Calculated properties

In experiments on CdTe (P63mc), the band gap is 1.47 eV (film, UV-Vis absorption). When wurtzite CdTe (P6₃mc) is calculated with r2SCAN+rVV10, the theoretical smallest direct gap is 1.202 eV.
We ran PBE0@PBE on monoclinic AuCl₃ (P2₁/c) and found that its theoretical smallest direct gap is 3.279 eV.
When rhombohedral MgPb₃Se₄ (R3̄m) is calculated with hybrid DFT (HSE06), the theoretical smallest direct gap is 0.921 eV.
When Pb6SiO8 (F-43m) is calculated with HSE12, the theoretical smallest direct gap is 3.782 eV.
When tetragonal InCs₂Cl₅ (P4/mmm) ([100] axis strained uniaxially by -1%) is calculated with MN12-SX, the theoretical smallest direct gap is 3.814 eV.
We ran LAK on rhombohedral V₂Mg₃S₈ (R3̄m) and found that its theoretical smallest direct gap is 1.141 eV.
We ran OFR2 on TiSeO5 (C2/c) (on the lattice of MnSeO5) and found that its theoretical smallest direct gap is 2.286 eV.
We ran hybrid DFT (HSE06) on trigonal PtLiRbF₆ (P312) and found that its theoretical smallest direct gap is 5.053 eV.
When Pb2YNbO6 (C2/m) is calculated with DFT (r2SCAN), the theoretical smallest direct gap is 2.622 eV.
When monoclinic HfSn₃SSe₇ (Cm) is calculated with HISS, the theoretical smallest direct gap is 1.199 eV.
When trigonal Al₂Ga₂PAs₃ (P3m1) is calculated with TASK, the theoretical smallest direct gap is 2.188 eV.
When triclinic C₁₄H₁₆N₂O₆ (P1̄) (at 2 GPa) is calculated with PBEsol+D3(BJ), the theoretical smallest direct gap is 1.851 eV.
When rhombohedral ZnBa₃Se₄ (R3̄c) is calculated with B1WC, the theoretical smallest direct gap is 2.780 eV and the median energy of the optical transitions is 6.529 eV.
We ran rVV10 on triclinic C₈H₆BrN₃O₂ (P1̄) and found that its theoretical smallest direct gap is 2.853 eV.
We ran DFT (LDA) on trigonal Zn₃Mg₃Se₅Te (P3m1) and found that its theoretical smallest direct gap is 0.597 eV.
In experiments on PtCs2I6 (Fm-3m), the optical gap is 1.3 eV (powder, UV-vis-NIR with integrating sphere). We ran optB88-vdW on cubic PtCs₂I₆ (Fm3̄m) (remark: doubtful: the gap is so narrow that the bands may be crossed or inverted) and found that its theoretical smallest direct gap is 0.108 eV.
When PbMg4SSe4 (R3m) is calculated with DFT (r2SCAN), the theoretical smallest direct gap is 2.525 eV.
We ran DD-r2SCANH on triclinic CH₇Ga₃O (P1̄) (at 1.5 GPa) and found that its theoretical smallest direct gap is 4.508 eV.
We ran SOGGA on monoclinic InK₄BrCl₄ (Cm) (+2.4% equibiaxial strain in (001)) and found that its theoretical smallest direct gap is 3.202 eV.
When trigonal Sn₂ZrHf₂Se₁₀ (P3̄m1) (+2% equibiaxial strain in (0001)) is calculated with vdW-DF-cx, the theoretical smallest direct gap is 1.154 eV.
In the lab, unstrained Sr3V2O8 (rhombohedral, R-3m) shows an optical gap of 3.85 eV (fundamental absorption boundary, optical absorption). We ran hybrid DFT (HSE06) on Sr3V2O8 (R-3m) (+2% biaxial strain in the (10-10) plane) and found that its theoretical smallest direct gap is 5.517 eV, its energy relative to the unstrained cell is 5.199 meV/atom and its mean in-plane stress, positive in tension is 2.944 GPa.
We ran DD-r2SCANH on monoclinic C₇H₁₁NO₄ (P2₁) (at 4 GPa) and found that its theoretical smallest direct gap is 8.047 eV.
When RuO4 (C2/c) is calculated with r2SCAN+D3(BJ), the theoretical smallest direct gap is 2.652 eV.
When C12H12N2Te2 (P-1) (at 8 GPa) is calculated with HISS, the theoretical smallest direct gap is 1.954 eV and the hole mass (harmonic mean over directions) is 0.736 m_e.